Mg-Ag-Ga compound MgAg5Ga6 (C2/m, no. 12), (010)-oriented surface, 13.2-Å-thick slab; r²SCAN+D3(BJ)-ATM; work function: 4.4 eV
ScCuSnSe2Te (Cmcm, no. 63), (110)-oriented surface, 11.3-Å-thick slab; HSE06 (remark: doubtful: it includes the strain energy of another functional's geometry); surface energy: 0.3 J/m2
Sc-Zr-Bi compound ScZrBi (P4/nmm, no. 129), (001)-oriented surface, 7.9-Å-thick slab; r²SCAN+SOC; work function: 2.8 eV
ordered InP0.5As0.5 (Pca2_1, no. 29), (110)-oriented surface, 10.3-Å-thick slab; HISS; electron affinity: 4.4 eV
iron palladium antimonide FePdSb4 (P2_1/c, no. 14), (010)-oriented surface, 9.5-Å-thick slab; HSE06 (remark: doubtful: it includes the strain energy of another functional's geometry); surface energy: 0.6 J/m2
GaB2As2Sb (Cm, no. 8), neutral point defect F(i), 30-atom supercell; r²SCAN+SOC (remark: doubtful: the average over energy may be far from the value at the Fermi level itself, and can even change the other way); density of states within about 0.4 eV of the Fermi level: 0.078 states/eV per atom
CaAg3Ga3 (P21/m); r2SCAN (remark: doubtful: it includes the strain energy of another functional's geometry); formation energy: -0.2 eV/atom
HgZn2SSe2 (Cm), (010) surface, 6.0 Å film; HISS (remark: doubtful: it includes the strain energy of another functional's geometry); surface energy: 0.4 J/m2
Pd-Au-Sn compound Pd4AuSn (C2/m, no. 12), (110)-oriented surface, 14.2-Å-thick slab; LDA (remark: doubtful: it includes the strain energy of another functional's geometry); surface energy: 1.9 J/m2
Ni-Cu compound Ni3Cu (Imm2, no. 44), (100)-oriented surface, 4.9-Å-thick slab; PBEsol+DMFT; largest lasting moment of a d shell in the paramagnet: 0.725 μB; largest instantaneous moment of a d shell: 1.029 μB; mass enhancement of the quasiparticles: 3.230
Nb-Ni compound Nb8Ni (I4/mmm, no. 139), (110)-oriented surface, 20.3-Å-thick slab; HSEsol (remark: doubtful: it includes the strain energy of another functional's geometry); surface energy: 2.8 J/m2
titanium ruthenium phosphide TiRu3P2 (Pmc2_1, no. 26), (010)-oriented surface, 13.6-Å-thick slab; PBEsol (remark: doubtful: the average over energy may be far from the value at the Fermi level itself, and can even change the other way); density of states within about 0.2 eV of the Fermi level: 0.562 states/eV per atom
Ca3SiO (Pm-3m), neutral Si vacancy, 40-atom cell; HSE06 (remark: doubtful: the moment doesn't fit the electron count, so bands are partly filled on this k-mesh); theoretical widest gap near the Fermi level: 0.330 eV; theoretical gap between filled and empty levels: 0.000 eV; net spin moment of the cell: 1.5 μB; largest spin moment on one atom: 0.024 μB [measured: undoped Ca3SiO (Pnma): band gap 0.87 eV (powder, diffuse reflectance)]
BaTeI (Immm), (010) surface, 16.2 Å film; PBEsol+D3(BJ); electron affinity: 3.7 eV
Y-Sc-Ir-Zn compound YScIrZn, (110) film, ~10 Å thick, outermost Sc replaced by Lu; r2SCAN; work function: 3.4 eV
Ba3V2O3S4 (P6_3, no. 173), point defect Nb(V) (3-fold site), substituted fraction x = 1/4; TM; density of states within about 0.4 eV of the Fermi level: 0.200 states/eV per atom; spin polarisation near the Fermi level: 84.28 %; net spin moment of the cell: 3.996 μB; largest spin moment on one atom: 1.756 μB